Computed values

r2SCAN run on Pd12MnHf3 (No. 123), shear strain of +4.5% between the [001] and [110] directions finished: nearest-neighbor distance averaged over all atoms = 2.737 Å, shortest bond length from Hf to its first coordination sphere = 2.707 Å, longest Hf bond length in the first coordination shell = 2.917 Å
HSE06+D3 run on C2N4O4Te3 (No. 15), uniaxial [010] strain of +2.4%, laterally clamped finished: theoretical Eg (direct) = 1.414 eV, strain energy per atom = 0.762 meV atom⁻¹, stress along the uniaxial loading direction (positive for tension) = 0.711 GPa
vdW-DF-cx run on PtNi3Rh4Ge4 (No. 215), at a pressure of 6 GPa finished: electronic density of states near the Fermi level (within about 0.4 eV) = 0.443 states/eV per atom
MS1 run on Zn3Li2Ce (No. 191) (remark: doubtful: it includes the strain energy of another functional's geometry) finished: formation energy per atom = -0.18 eV per atom
PET-MAD-S 1.6 (machine-learned potential) run on ZnCd2Sc (No. 225) finished: wavenumber of the lowest-lying optical phonon at the Brillouin zone centre (negative if imaginary) = 114.1 cm^-1
HSEsol run on CdSiO3 (No. 14), -1% [010] uniaxial strain finished: theoretical VBM–CBM gap = 4.31 eV; vs experiment: unstrained CdSiO3 (P21/c): band gap 5.1 eV (powder, 10 K, synchrotron UV-VUV luminescence excitation edge)
PBEsol+DMFT run on MnTl2FCl3 (No. 71) (remark: not the ground state) finished: highest long-lived on-site d-electron moment in the paramagnetic (PM) phase = 4.881 μ_B, largest instantaneous d-shell moment m_inst = 4.893 μ_B
PET-OMat-S (machine-learned potential) run on AgSc2AsSe2 (I-4m2) (remark: without LO-TO splitting) finished: maximum zone-center phonon frequency (no LO-TO splitting) = 265 cm^-1